Computed values

Q: What does AM05 give for cubic MoC [Fm-3m] (remark: without LO-TO splitting)?
A: The highest zone-center phonon frequency is 409 cm-1.

Q: What does DFT (PBEsol) give for ordered Al2BiAs0.5Sb0.5 [No. 111] (remark: without LO-TO splitting)?
A: The highest zone-center phonon frequency is 335 cm-1.

Q: What does SevenNet-0 (machine-learned potential) give for ordered Hf0.25Zr0.75S2 [No. 166] (remark: without LO-TO splitting)?
A: The highest zone-center phonon frequency is 270 cm-1.

Task: estimate the PET-MAD-S 1.6 (machine-learned potential) result for YGaN2 [R-3m] (remark: without LO-TO splitting).
Answer: highest zone-center phonon frequency 625 cm-1

Q: What does DFT (PBE) give for Ta2AsP [Imm2] (remark: without LO-TO splitting)?
A: The highest zone-center phonon frequency is 375 cm-1.

Task: estimate the SevenNet-0 (machine-learned potential) result for MgSn3 [No. 65] (remark: without LO-TO splitting).
Answer: highest zone-center phonon frequency 86 cm-1

Task: estimate the DFT (PBEsol) result for BaCl2 [Pnma] (remark: without LO-TO splitting).
Answer: highest zone-center phonon frequency 205 cm-1

Task: estimate the Stillinger-Weber (force field) result for ordered Cd0.5Hg0.5S0.5Se0.5 [No. 160] (biaxial ε∥ = -2%, (0001) plane) (remark: without LO-TO splitting).
Answer: highest zone-center phonon frequency 351 cm-1

Q: What does PET-OMat-S (machine-learned potential) give for HfZrN [No. 65] (-2% [010] uniaxial strain) (remark: without LO-TO splitting)?
A: The highest zone-center phonon frequency is 519 cm-1.

In experiments on unstrained SiO2 (P42/mnm), the highest zone-centre phonon is 966.2 cm⁻¹ (Raman).
Task: estimate the PET-OMat-S (machine-learned potential) result for SiO2 [P6422] (+4.5% biaxial strain in the (0001) plane) (remark: without LO-TO splitting).
Answer: highest zone-center phonon frequency 1111 cm-1

When AlAs (zinc blende, F-43m) is measured, the highest zone-centre phonon is 363 cm⁻¹ (Raman).
Q: What does DFT-LDA give for rock-salt AlAs [Fm-3m] (remark: without LO-TO splitting)?
A: The highest zone-center phonon frequency is 196 cm-1.

Q: What does PET-OMat-S (machine-learned potential) give for ordered Sn0.5GeSi1.5N4 [No. 6] (remark: without LO-TO splitting)?
A: The highest zone-center phonon frequency is 1001 cm-1.

In experiments on Si0.5Ge0.5 (diamond-type random alloy, Fd-3m), the highest zone-centre phonon is 490 cm⁻¹ (film, 300 K, Raman scattering).
Task: estimate the r2SCAN meta-GGA result for SiGe [Pmm2] (+1.5% biaxial strain in the (001) plane) (remark: without LO-TO splitting).
Answer: highest zone-center phonon frequency 469 cm-1

Task: estimate the PET-OMAD-S+D3(BJ) (machine-learned potential) result for MoCrO3S3 [Pm] (remark: without LO-TO splitting).
Answer: highest zone-center phonon frequency 944 cm-1

Q: What does SevenNet-0 (machine-learned potential) give for Ba2NbSnO6 [No. 123] (remark: without LO-TO splitting)?
A: The highest zone-center phonon frequency is 517 cm-1.

Task: estimate the PET-OMat-S (machine-learned potential) result for MgY2NiAg [No. 65] (remark: without LO-TO splitting).
Answer: highest zone-center phonon frequency 207 cm-1